First-principles data

Crystal & Space group & System & Theory & Remark & Result & lab value \\
\hline
double perovskite Cs$_2$NaYCl$_6$ & - & at 0.5 GPa & DFT (LDA) & - & V/N 27.8 Å³/atom & Cs2NaYCl6 (Fm-3m) at ambient pressure: volume 30.97 Å³/atom (diffraction) \\
ordered Hf$_{0.25}$Ti$_{0.75}$O$_2$ & No. 21 & - & DFT-PBEsol & doubtful & hole effective mass (harmonic mean over directions) 2.381 m_0 & - \\